First-principles data

r2SCAN meta-GGA run on La2Rh4IrAs3 (lanthanum rhodium iridium arsenide) (No. 115) finished: formation enthalpy = -0.9 eV per atom
DFT (PBEsol) run on Ga3Al2N3P2 (Cm) (remark: doubtful: the gap is so narrow that the bands may be crossed or inverted) finished: calculated energy gap = 0.1 eV
vdW-DF-cx run on BaLaMn2S5 (P4/mmm), -0.75% biaxial strain in the (001) plane finished: DOS within ~0.2 eV of EF = 0.397 states/eV per atom, near-EF spin polarization = -11.44 %, highest spin moment of any atom = 3.742 Bohr magnetons
DFT (PBEsol) run on Zr6AlCrO2 (zirconium aluminum chromium oxide) (No. 38), at 8 GPa finished: cell volume per atom = 16 A^3/atom
revTPSS run on SnCd4S3Se2 (No. 139), at 1 GPa finished: DOS within ~0.2 eV of EF = 0.104 states/eV per atom
DFT (PBEsol) run on Cd2OSe (No. 129) finished: cell volume per atom = 18 A^3/atom
MACE-MPA-0 (machine-learned potential) run on FeNiAs (iron nickel arsenide) (No. 189) (remark: not the ground state) finished: formation enthalpy = -0.1 eV per atom
r2SCAN0 run on AgS2TaO7 (No. 63), +1.6% biaxial strain in the (100) plane finished: calculated minimum vertical band gap = 4.610 eV
HSE06 hybrid DFT run on AuPbAs (P213) finished: bulk modulus B0 = 70 GPa
DFT-LDA run on Li7Cu (C2/m) (remark: doubtful: it includes the strain energy of another functional's geometry) finished: relative energy vs. the Cmmm polymorph = 1.25 meV atom⁻¹
r2SCAN meta-GGA run on ZrNbC2 (P4/mmm) finished: volumetric mass density = 7.147 g/cm^3, average nearest-neighbor distance = 2.290 angstrom, unit cell dimension a = 3.250 angstrom, c = 4.579 angstrom, mean Zr-site bond distance (CN = 6) = 2.295 angstrom
rev-vdW-DF2 run on Ge3Sn2C3 (No. 187) finished: formation enthalpy = 1.7 eV per atom
rev-vdW-DF2 run on SnPt3S8 (C2/m), +1.2% biaxial strain in the (100) plane finished: calculated minimum vertical band gap = 0.794 eV
HSE06+D3(BJ) run on SeO2 (No. 135), at 3 GPa finished: calculated energy gap = 5.1 eV
rVV10 run on C4H3BrN2 (P21/c), at 2 GPa finished: cell volume per atom = 11 A^3/atom; vs measured: C4H3BrN2 (P21/c) at ambient pressure: volume 12.61 Å³/atom (193 K, diffraction)
DFT-LDA run on γ-MgH2 finished: calculated minimum vertical band gap = 3.437 eV
HSE06 hybrid DFT run on In2GaAlSe4 (indium gallium aluminum selenide) (No. 82) finished: formation enthalpy = -0.6 eV per atom
DFT-LDA run on V4NiGaC2 (vanadium nickel gallium carbide) (No. 187) (remark: doubtful: it includes the strain energy of another functional's geometry) finished: formation enthalpy = -0.5 eV per atom
DFT (PBEsol) run on UFeAl intermetallic (No. 189) finished: magnetic moment = 0.2 μB per atom
r2SCAN meta-GGA run on Cd3HgSe4 (cadmium mercury selenide) (No. 6), -1.2% biaxial strain in the (100) plane finished: unit cell dimension a = 7.181 angstrom, b lattice parameter = 4.303 angstrom, c = 7.441 angstrom, volumetric mass density = 6.165 g/cm^3, average nearest-neighbor distance = 2.648 angstrom, shortest Se–X distance (X in the first shell) = 2.644 angstrom
mBEEF run on RaMoF6 (radium molybdenum fluoride) (No. 166), +2% biaxial strain in the (11-20) plane, other dimensions held finished: highest spin moment of any atom = 1.739 Bohr magnetons
PET-OMAD-S (machine-learned potential) run on B4Al2PSb5 (No. 156) finished: formation enthalpy = 0.2 eV per atom
HSE12 run on cubic MoBaO3 finished: calculated energy gap = 0.0 eV
DFT-LDA run on KSc2Cl6 (potassium scandium chloride) (No. 162), on the lattice of KSc2Br6 finished: calculated energy gap = 0.0 eV